Formula  Space group  System  Functional  Remark  Result  experiment
rhombohedral Co₃PtNi₃  No. 160  uniaxial strain ∥ [0001]: -2%  DFT (PBEsol)  -  average lateral strain 0.469 %  -
rhombohedral SbGaSe₂Te  No. 160  -  PBE+D3(BJ)  -  unit cell dimension a 4.001 Å; lattice parameter c 27.72 Å; mass per unit volume 6.184 g/cc; mean nearest-neighbor separation 2.764 Å  -
CoAgAl2  P4/mmm  -1.2% biaxial strain in the (001) plane  DFT (r2SCAN)  -  net magnetic moment μ 0.15 μB per atom  -
InGaAlN3  Cc  -  DFT (PBEsol)  -  calculated Eg 1.29 eV  -
tetragonal C₃Si  No. 115  -  DFT (LDA)  -  ΘD (elastic) 1502 K  -
vacancy-ordered double perovskite Cs₂TeCl₆  No. 225  (001)-plane biaxial strain: -2%  DFT (r2SCAN)  -  mass per unit volume 3.485 g/cc; mean nearest-neighbor separation 2.802 Å; minimum first-shell distance around Cs 3.666 Å; first-shell Cs bond distance (max.) 3.734 Å; strain perpendicular to the (001) plane 1.734 %  unstrained Cs2TeCl6 (Fm-3m): density 3.5 g/cm³
MnIrGa2  P4/mmm  -  DFT (PBEsol)  -  cell volume per atom 13.4 Å³ per atom  -
Sr2IrNiO6  I4/m  -  DFT (PBE)  -  total DOS at the Fermi energy 0.139 states/eV per atom; maximum spin magnetic moment on a single atom 1.664 μB  -
CaIrO3-type Ga₂O₃  No. 63  -  DFT (PBE)  -  cell volume per atom 9.7 Å³ per atom  Ga2O3 (C2/m): volume 10.44 Å³/atom (273 K, diffraction)
ZrSSe  -  atomically thin sheet  DFT (r2SCAN)  -  valence band maximum below the vacuum level 6.29 eV  -
rutile TiO₂  -  uniaxial strain ∥ [001]: -2.4%  GFN1-xTB (tight binding)  -  directionally averaged hole effective mass (harmonic mean) 0.904 m_e; strain-induced change in total energy 4.633 meV/atom; uniaxial normal stress (compression negative) -6.829 GPa  unstrained TiO2 (anatase, I41/amd): hole mass 0.8 m_e
Co3InN  Pm-3m  -1% uniaxial strain along [111]  DFT (PBE)  -  calculated Eg 0.00 eV  -
tetragonal Mn₃Pt  No. 115  -  SevenNet-l3i5 (machine-learned potential)  doubtful  ΔEf -0.03 eV atom⁻¹  -
tetragonal InLiSe  No. 123  -  WC  -  cell volume per atom 24.7 Å³ per atom  -
monoclinic Ta₃NbC₄  No. 12  ordered, space group C2/m, 46% unlike pairs  DFT (PBE)  -  density of states within about 0.4 eV of the Fermi energy 0.334 states/eV per atom; total energy minus that of the C2/m configuration in which 42% of pairs are unlike 0.402 meV/atom  -
cubic VN  -  -  DFT (LDA)  -  density of states within about 0.2 eV of the Fermi energy 0.802 states/eV per atom; average Fermi velocity 4.523 10⁵ m/s  -
Pb2GeSi  R3m  -  MACE-MPA-0 (machine-learned potential)  -  cell volume per atom 29.5 Å³ per atom  -
hexagonal CoCu  No. 187  -  DFT (r2SCAN)  -  net magnetic moment μ 0.89 μB per atom  -
Ruddlesden-Popper Ba₃Zr₂S₇  No. 139  (001)-plane biaxial strain: -1.6%  r2SCAN+D3(BJ)-ATM  -  me* 0.25 m_e  -
tetragonal In₂PSb  No. 123  -  DFT (PBE)  -  cell volume per atom 25.7 Å³ per atom  -
SnO  -  atomically thin sheet  DFT (PBEsol)  doubtful: it relaxed to a cell whose proportions differ from the given one's by over 8%  directionally averaged hole effective mass (harmonic mean) 0.921 m_e  -
trigonal TaWSe₄  No. 164  uniaxial strain ∥ [11̄00]: -0.8%  DFT (LDA)  -  density of states within about 0.4 eV of the Fermi energy 0.341 states/eV per atom  -
AlTaCl8  P2  -  DFT (LDA)  -  ΔEf -1.57 eV atom⁻¹  -
hexagonal MoReTe₄  No. 187  pressurized to 2 GPa  r2SCAN+rVV10  -  net magnetic moment μ 0.17 μB per atom  -
trigonal NbMoCN  No. 156  -  rSCAN  -  density of states within about 0.2 eV of the Fermi energy 0.296 states/eV per atom; average Fermi velocity 3.393 10⁵ m/s  -
C14 Laves phase Be₂Cr  -  (101̄0)-plane biaxial strain: -1.6%  DFT (PBEsol)  doubtful  density of states within about 0.4 eV of the Fermi energy 0.373 states/eV per atom  -
orthorhombic K₂CoTiO₄  No. 25  -  DFT (PBEsol)  -  mass per unit volume 4.357 g/cc; mean nearest-neighbor separation 2.066 Å; unit cell dimension a 2.948 Å; b 4.543 Å; lattice parameter c 7.086 Å; avg. NN distance at the Co site (6 neighbors) 2.051 Å  -
MnRh2Lu  Fm-3m  -  DFT (PBE)  -  density of states within about 0.2 eV of the Fermi energy 0.453 states/eV per atom; average Fermi velocity 3.103 10⁵ m/s; spin polarization P close to the Fermi level 45.25 %; maximum spin magnetic moment on a single atom 3.717 μB  -
orthorhombic ScPb₂TaO₆  No. 25  ordered, space group Pmm2, 67% unlike pairs  DFT (PBE)  doubtful: it includes the strain energy of another functional's geometry  total-energy difference E − E(ordered Amm2) -1.253 meV/atom  -
monoclinic Sc₅InN₆  No. 10  (001) plane strained biaxially by +2.4%, remaining dimensions unchanged  DFT (PBE)  -  me* 0.30 m_e  -
tetragonal Zn₃S₂Te  No. 119  (001)-plane biaxial strain: -1.5%  DFT (PBE)  -  unit cell dimension a 3.976 Å; lattice parameter c 17.26 Å; mass per unit volume 4.721 g/cc; mean nearest-neighbor separation 2.420 Å; minimum first-shell distance around Zn 2.382 Å; first-shell Zn bond distance (max.) 2.607 Å  -
1T-TiSe2  P-3m1  -  r2SCAN+rVV10  -  cell volume per atom 22.0 Å³ per atom  volume 21.60 Å³/atom (diffraction)